Simulation summary

When monoclinic Ta2NbC2 (C2/c) is calculated with TM, the calculated band gap is 0.00 eV.

When K4SSe (R-3m) is calculated with r2SCAN meta-GGA, the calculated band gap is 2.58 eV.

When tetragonal ZnLa2 (P4/mmm) is calculated with r2SCAN meta-GGA, the volume is 30.0 Å³ per atom.

When monoclinic AgZnGaSe3 (Cm) is calculated with DFT-LDA, the density of states within about 0.2 eV of the Fermi level is 0.029 states/eV per atom.

When monoclinic YLuNb2O8 (Cm) is calculated with MACE-MPA-0 (machine-learned potential), the lowest optical phonon at the zone centre (negative if imaginary) is 40.55 cm⁻¹.

When rhombohedral KNaPb2Br6 (R3) (+2.4% strain along [1-100], no Poisson relaxation) is calculated with BEEF-vdW, the calculated smallest direct gap is 2.974 eV.

When orthorhombic Ca2PN3 (Cmc2_1) is calculated with DFT (PBEsol), the lowest optical phonon at the zone centre (negative if imaginary) is 134.5 cm⁻¹, the mean electronic relative permittivity is 4.731 and the long-wavelength refractive index (mean over directions) is 2.175.

We ran DFT (PBEsol) on orthorhombic AlCoRuNi (Pmmm) (remark: without LO-TO splitting) and found that its highest zone-center phonon frequency is 394 cm⁻¹.

We ran HSE06 hybrid DFT on trigonal CsKPH (P3m1) and found that its calculated band gap is 1.69 eV.

We ran rVV10 on trigonal W4Se5Te3 (P3m1) (+2% uniaxial strain parallel to [1-100]) and found that its calculated smallest direct gap is 0.415 eV.

When monoclinic silver metaborate (C2/m) is calculated with HSE06 hybrid DFT (remark: doubtful: it includes the strain energy of another functional's geometry), the formation energy is -1.59 eV per atom.

When cubic HfZr3C (Pm-3m) (keeping the HfZr3O lattice) is calculated with HISS, the calculated band gap is 0.00 eV.

We ran r2SCAN meta-GGA on In2MnCdF6 (Fm-3m) (on the lattice of In2MnZnF6) and found that its calculated band gap is 1.12 eV.

When orthorhombic hydrogen iodide (Cmc2_1) (at 1 GPa) is calculated with HSE06+D3, the lowest optical phonon at the zone centre (negative if imaginary) is 40.90 cm⁻¹.

When tetragonal Al4GeAs2Se (I-42m) is calculated with RS-DDH, the calculated band gap is 1.83 eV.

We ran HSE06 hybrid DFT on monoclinic NbPt2Se4Te2 (C2/m) and found that its calculated band gap is 0.00 eV.

We ran PBEsol+DMFT on CoLi7 (I4/mmm) and found that its largest lasting moment of a d shell in the paramagnet is 1.787 μB and its largest instantaneous moment of a d shell is 1.896 μB.

When PbSiO4 (P2221) is calculated with r2SCAN meta-GGA, the formation energy is -1.78 eV per atom.

We ran DFT (PBEsol) on rhombohedral Ga3Al2N2As3 (R3m) and found that its volume is 17.9 Å³ per atom.

In the lab, V2MoO8 (Cmm2) shows a volume of 13.18 Å³/atom (diffraction). When orthorhombic V2MoO8 (Cmm2) is calculated with DFT (PBEsol), the volume is 12.9 Å³ per atom.

When tetragonal BeCdGe2Sb4 (I-4) is calculated with r2SCAN meta-GGA, the lowest optical phonon at the zone centre (negative if imaginary) is 52.96 cm⁻¹.

We ran DFT (PBEsol) on Cd3Se2Te (Imm2) (remark: without LO-TO splitting) and found that its highest zone-center phonon frequency is 186 cm⁻¹.

When monoclinic Cd2Ge2AsP3 (C2) (-1% uniaxial strain parallel to [100]) is calculated with SG4, the calculated band gap is 0.62 eV.

When orthorhombic Rh3AsP (I2_12_12_1) ((100) biaxial strain, ε = +1.6%) is calculated with r2SCAN meta-GGA, the lowest optical phonon at the zone centre (negative if imaginary) is -64.94 cm⁻¹.